Li4GeS4 in Pnma, no. 62 by HSE06 => calculated band gap 3.66 eV; vs observed: band gap = 4.13 eV (orthorhombic)
Ag5IO6 in R-3c, no. 167 by rev-vdW-DF2 => calculated band gap 0.09 eV; vs observed: band gap = 1.4 eV (optical)
orthorhombic Al2W3O12 by r2SCANh => calculated band gap 5.96 eV
rocksalt PbTe in Fm-3m, no. 225 by vdW-DF2 => calculated band gap 0.96 eV; vs observed: band gap = 0.29 eV (bulk)
MnV2O4 in Fd-3m by PBE+U => calculated band gap 1.43 eV
Pb3BiV3O12 in Cc, no. 9, using the r²SCAN-relaxed structure by an optimally tuned hybrid with spin-orbit coupling => calculated band gap 3.79 eV
ceria (CeO2) by r2SCAN0 => calculated band gap 4.67 eV; vs observed: band gap = 3.23 eV (fluorite, diffuse reflectance)
Gd2CuO4 in I4/mmm, no. 139 by r2SCAN+rVV10 => calculated band gap 0.31 eV; vs observed: band gap = 1.41 eV (powder, diffuse reflectance)
monoclinic Al2Mo3O12 by B3LYP => calculated band gap 5.60 eV
RbCaF3 in Pm-3m, no. 221 by optB86b-vdW => calculated band gap 6.62 eV; vs observed: band gap = 10.8 eV (perovskite, impurity luminescence excitation spectrum)
rock-salt PbSe in Fm-3m by vdW-DF-cx => calculated band gap 0.25 eV; vs observed: band gap = 0.27 eV (cubic, 300 K)
EuMg2Sb2 in P-3m1, on the r2SCAN+rVV10 structure by r2SCANh => calculated band gap 0.97 eV
Pb2V2O5(SeO3)2 in P-1, on the r2SCAN structure by B3LYP => calculated band gap 3.99 eV; vs observed: Pb2V2O5(SeO3)2 (triclinic): band gap = 2.39 eV
half-Heusler TiPtSn in F-43m, no. 216 by rev-vdW-DF2 => calculated band gap 0.80 eV
wurtzite BeO in P63mc, on the r2SCAN structure by LAK => calculated band gap 9.03 eV; vs observed: band gap = 10.6 eV (wurtzite)
rock-salt VN in Fm-3m by r2SCANh => calculated band gap 0.91 eV; vs observed: band gap = 0 eV (NaCl type, a metal, no gap)